Computed values

At the PET-OMat-S (machine-learned potential) level, TiNiSi$_4$ (R-3m) shows a mean atomic volume of 14.8 Å³ per atom.
In experiments on CuSe (P63/mmc), the volume is 19.31 Å³/atom (diffraction). At the DFT (PBE) level, klockmannite CuSe (P6$_3$/mmc) (initially P63/mmc) shows a mean atomic volume of 20.7 Å³ per atom.
According to Tersoff (force field), zinc-blende SiGe (F-43m) (biaxial ε$_∥$ = +1.2%, (110) plane) has a mean atomic volume of 21.6 Å³ per atom.
According to DFT (PBEsol), HfZrO4 (P21/c) has a mean atomic volume of 12.6 Å³ per atom.
Experimentally, CsCuCl3 (P6122) has a volume of 26.94 Å³/atom (diffraction). According to DFT (PBE), high-temperature hexagonal CsCuCl$_3$ has a mean atomic volume of 28.2 Å³ per atom.
Measurements on GaP (F-43m) find a volume of 20.24 Å³/atom (diffraction). According to MS2, GaP has a mean atomic volume of 20.7 Å³ per atom.
According to SevenNet-0 (machine-learned potential), Sr3HfTi2O9 (P4/mmm) (+2.4% uniaxial strain along [001]) has a mean atomic volume of 13.1 Å³ per atom.
Experiment gives Cs3As (P63cm) at ambient pressure a volume of 46.77 Å³/atom (293 K, diffraction). According to SevenNet-l3i5 (machine-learned potential), Cs3As (Fm-3m) (at 2 GPa) has a mean atomic volume of 40.0 Å³ per atom.
At the DFT (r2SCAN) level, WSiC2 (Cm) (+1% uniaxial strain along [100]) shows a mean atomic volume of 11.7 Å³ per atom.
Measurements on unstrained EuS (Fm-3m) find a volume of 26.58 Å³/atom (diffraction). According to DFT (PBE), rock-salt EuS (uniaxially strained by +1.6% along [111]) has a mean atomic volume of 25.0 Å³ per atom.
According to rev-vdW-DF2, WMoS$_2$Te$_2$ (Cm) has a mean atomic volume of 22.3 Å³ per atom.
At the PET-OMAD-S (machine-learned potential) level, InGa$_2$Al$_2$As$_5$ (Cm) (uniaxially strained by -2% along [010]) shows a mean atomic volume of 23.6 Å³ per atom.
At the DFT (PBEsol) level, ScTiN$_2$ (P-3m1) shows a mean atomic volume of 10.1 Å³ per atom.
According to DFT (r2SCAN), Cd$_2$SSe (C2) has a mean atomic volume of 27.1 Å³ per atom.
According to DFT (PBEsol), TaNb2MoCo8 (R3m) (-2% biaxial strain in the (0001) plane) has a mean atomic volume of 11.7 Å³ per atom.
At the PET-MAD-S 1.6+D3(BJ) (machine-learned potential) level, Zn$_4$SeTe$_3$ (R3m) shows a mean atomic volume of 26.5 Å³ per atom.